Calculated properties

ZrNbIn [I4mm, #107] by PET-OMat-S (machine-learned potential) (remark: without LO-TO splitting) -> highest-frequency Γ mode without LO–TO splitting 177 cm⁻¹
Ag2Ga2STe3 [C2] by PET-MAD-S 1.6 (machine-learned potential) (remark: without LO-TO splitting) -> highest-frequency Γ mode without LO–TO splitting 305 cm⁻¹
ordered Ge₀.₂₅Si₀.₇₅ [P6̄m2, #187] by DFT (PBEsol) (remark: without LO-TO splitting) -> highest-frequency Γ mode without LO–TO splitting 492 cm⁻¹ [measured: Ge0.25Si0.75 (diamond-type random alloy, Fd-3m): highest zone-centre phonon = 502 cm⁻¹ (film, 300 K, Raman scattering)]
Cu₂ZnSnS₂Te₂ [Fmm2, #42] by DFT (LDA) (remark: without LO-TO splitting) -> highest-frequency Γ mode without LO–TO splitting 295 cm⁻¹
hexagonal β-CuCNS, ε_biax = +1% in the (101̄0) plane by DFT (PBEsol) (remark: without LO-TO splitting) -> highest-frequency Γ mode without LO–TO splitting 2155 cm⁻¹ [measured: unstrained CuCNS (3-layer polytype, R3m): highest zone-centre phonon = 2173 cm⁻¹ (powder, Raman)]
ordered Si₂.₅Ge₀.₅C₂ [I4̄, #82] by DFT (r2SCAN) (remark: without LO-TO splitting) -> highest-frequency Γ mode without LO–TO splitting 775 cm⁻¹
Rb2MoCl4Br2 [I4/mmm] by DFT (r2SCAN) (remark: without LO-TO splitting) -> highest-frequency Γ mode without LO–TO splitting 325 cm⁻¹
wurtzite GaN [P63mc], +3% biaxial strain in the (10-10) plane by GAM (remark: without LO-TO splitting) -> highest-frequency Γ mode without LO–TO splitting 592 cm⁻¹ [measured: unstrained GaN (P63mc): highest zone-centre phonon = 692 cm⁻¹ (300 K, inelastic x-ray scattering)]
Mg₂SiO₄ [Imma, #74] by DFT (r2SCAN) (remark: without LO-TO splitting) -> highest-frequency Γ mode without LO–TO splitting 781 cm⁻¹ [measured: Mg2SiO4 (Fd-3m): highest zone-centre phonon = 834 cm⁻¹ (Raman)]
NaCl-type InAs by hybrid DFT (HSE06) (remark: without LO-TO splitting) -> highest-frequency Γ mode without LO–TO splitting 112 cm⁻¹ [measured: InAs (F-43m): highest zone-centre phonon = 214.8 cm⁻¹]
FrPtF₆ [R3̄m, #166], biaxially strained by +2% in the (0001) plane, cell otherwise fixed by DFT (r2SCAN) (remark: without LO-TO splitting) -> highest-frequency Γ mode without LO–TO splitting 627 cm⁻¹
beta-MgAgSb, ε_biax = +0.75% in the (100) plane by DFT (PBEsol) (remark: without LO-TO splitting) -> highest-frequency Γ mode without LO–TO splitting 209 cm⁻¹
LaNiAl₄Ge₂ [R3̄m, #166] by DFT (PBEsol) (remark: without LO-TO splitting) -> highest-frequency Γ mode without LO–TO splitting 329 cm⁻¹
Zr2Ir3Cd2 [R-3m] by hybrid DFT (HSE06) (remark: without LO-TO splitting) -> highest-frequency Γ mode without LO–TO splitting 204 cm⁻¹
Ta₂Si [I4/mcm, #140], ε_biax = +2.4% in the (110) plane by DFT (PBEsol) (remark: without LO-TO splitting) -> highest-frequency Γ mode without LO–TO splitting 419 cm⁻¹
FeGa₂Si [P6₃/mmc, #194], ε_biax = -1.2% in the (0001) plane by hybrid DFT (HSE06) (remark: without LO-TO splitting) -> highest-frequency Γ mode without LO–TO splitting 406 cm⁻¹
V₂Tl [I4/mmm, #139], in the Nb₂Tl lattice by DFT (r2SCAN) (remark: without LO-TO splitting) -> highest-frequency Γ mode without LO–TO splitting 226 cm⁻¹
MnP-type NiGe, ε_biax = -1% in the (001) plane by MACE-MPA-0 (machine-learned potential) (remark: without LO-TO splitting) -> highest-frequency Γ mode without LO–TO splitting 258 cm⁻¹
CsCl-type FeSi, ε_biax = +2% in the (001) plane by PET-MAD-S 1.6 (machine-learned potential) (remark: without LO-TO splitting) -> highest-frequency Γ mode without LO–TO splitting 324 cm⁻¹ [measured: unstrained FeSi (cubic B20, P213): highest zone-centre phonon = 436 cm⁻¹ (Raman scattering)]
YGa3Al2N6 [P-4m2] by DFT (PBEsol) (remark: without LO-TO splitting) -> highest-frequency Γ mode without LO–TO splitting 750 cm⁻¹
FrRb2Ag3As2 [R-3m], on the lattice of FrRb2Ag3P2 by DFT (PBEsol) (remark: without LO-TO splitting) -> highest-frequency Γ mode without LO–TO splitting 245 cm⁻¹
ordered MgTe₀.₂₅Se₀.₇₅ [Pm3̄m, #221], ε_biax = +2% in the (111) plane by PET-OMat-S (machine-learned potential) (remark: without LO-TO splitting) -> highest-frequency Γ mode without LO–TO splitting 246 cm⁻¹
Cu2SnSiO6 [Pmm2] by DFT (PBEsol) (remark: not the ground state; doubtful: it relaxed to a cell whose proportions differ from the given one's by over 8%; without LO-TO splitting) -> highest-frequency Γ mode without LO–TO splitting 891 cm⁻¹
Sc6CuAuIn4 [I4/mmm], +3% biaxial strain in the (001) plane, other dimensions held by DFT (PBEsol) (remark: without LO-TO splitting) -> highest-frequency Γ mode without LO–TO splitting 222 cm⁻¹